Compound & Space group & System & Method & Remark & Result & expt. \\
\hline
Hg$_3$Al$_3$S$_3$I$_2$Br & P31m & - & PBEsol & doubtful & direction-averaged optical dielectric constant 6.042; directionally averaged long-wavelength refractive index 2.458 & - \\
Ba2SrCaSb2 & P-4m2 & - & HSE06 & doubtful: the average over energy may be far from the value at the Fermi level itself, and can even change the other way & near-Fermi-level density of states (DOS, window half-width ≈ 0.2 eV) 1.462 states/eV per atom & - \\
KIF6 & R-3 & - & LDA & - & average electron effective mass 2.55 m₀ & - \\
CdHg$_3$ZnS$_5$ & R3m & - & HSE06 & - & E$_f$ -0.5 eV/atom & - \\
1T-GeTe$_2$ & - & - & rVV10 & - & D$_{calc}$ 6.178 g/cc; mean NN distance 2.985 Å; lattice parameter a 4.315 Å; c-axis lattice parameter 5.464 Å; average of the 6 shortest interatomic distances from the Ge site 2.985 Å & - \\
SrMg2BiSb & Cmcm & - & r2SCAN & - & V/N 30 Å³/atom & - \\
CuMnSb & P4/nmm & - & PBEsol+SOC & - & near-Fermi-level density of states (DOS, window half-width ≈ 0.2 eV) 0.639 states/eV per atom; maximum site-projected spin moment 1.957 Bohr magnetons; largest single-atom μ$_{orb}$ (magnitude) 0.026 Bohr magnetons & CuMnSb (F-43m): ordered moment 3.8 μB (single crystal, for Mn, single-crystal neutron diffraction at low temperature) \\
Au$_2$HgGeTe$_4$ & I$\bar{4}$2m & lattice fixed to that of Au$_2$HgSiTe$_4$ & PET-MAD-S 1.6 (machine-learned potential) & without LO-TO splitting & ω$_{max}$(Γ) 210 cm^-1 & - \\
NbW$_5$Mo$_2$ & I4/mmm & - & LDA & - & near-Fermi-level density of states (DOS, window half-width ≈ 0.2 eV) 0.514 states/eV per atom & - \\
MoTi & Pm$\bar{3}$m & - & MS2 & - & V/N 16 Å³/atom & - \\
CrIr3 & R-3m & - & PBEsol+DMFT & - & calculated band-gap energy 0.0 eV & - \\
CuGaS$_2$ & P6$_3$/mmc & - & SevenNet-l3i5 (machine-learned potential) & - & Voigt–Reuss–Hill shear modulus 17.18 GPa; aggregate Young's modulus Y (VRH) 47.45 GPa; c$_{11}$ 75.64 GPa; c$_{12}$ 37.49 GPa; c$_{13}$ 46.49 GPa; c$_{33}$ 277.5 GPa & - \\
MgHg$_3$SeTe$_3$ & R3m & - & PBEsol & - & frequency of the lowest Γ-point optical mode (negative values denote imaginary frequencies) 14.80 cm^-1; Tr(κ$_L$)/3 at 300 K 0.639 W/(m K); 300 K lattice thermal conductivity (LTC) transverse to the c axis 0.613 W/(m K); c-axis lattice thermal conductivity at 300 K 0.691 W/(m K); isotropic average of the lattice thermal conductivity tensor at 300 K in the absence of isotopic disorder 0.640 W/(m K) & - \\
CaLuZn & I4mm & - & r2SCAN & - & near-Fermi-level density of states (DOS, window half-width ≈ 0.2 eV) 0.706 states/eV per atom; mean Fermi velocity ⟨v$_F$⟩ 3.792 10⁵ m/s; direction-averaged Drude plasma frequency 3.478 eV; ω$_p$ (basal plane) 3.476 eV; Drude plasma energy ħω_p along the c axis 3.482 eV; directionally averaged resistivity–mean free path product 18.14 10⁻¹⁶ Ω m² & - \\
Nb$_4$RuMo$_3$ & P4/mmm & - & HSE06 & doubtful: it includes the strain energy of another functional's geometry & E$_f$ -0.2 eV/atom & - \\
Sr$_4$As$_2$ClBr & P2/m & +1% (100) biaxial strain & r2SCAN & - & V/N 33 Å³/atom & - \\